orthorhombic TiCoSi [Pnma, orthorhombic]
functional: DFT-PBEsol
mean atomic volume: 12.6 Å^3/atom

orthorhombic BaSrBi [Imm2, orthorhombic]
functional: DFT-PBEsol
mean atomic volume: 40.7 Å^3/atom

YLu3O6 [R3]
functional: DFT-PBEsol
mean atomic volume: 13.6 Å^3/atom

Bi2GaAlSb4 [I-42m]
functional: PET-MAD-S 1.6 (machine-learned potential)
mean atomic volume: 35.7 Å^3/atom

orthorhombic Mg2SeTe [Pmn2_1, orthorhombic]
functional: DFT-PBEsol
mean atomic volume: 29.5 Å^3/atom

hexagonal Co3Ir [P6_3/mmc, hexagonal]
functional: DFT-PBE
mean atomic volume: 11.8 Å^3/atom

monoclinic HfTiSi2 [P2_1/m, monoclinic]
functional: DFT-PBEsol
mean atomic volume: 15.7 Å^3/atom

Mg3Ru2 [P4132]
functional: DFT-PBE
mean atomic volume: 16.8 Å^3/atom
lab value: volume 16.68 Å³/atom (293 K, diffraction)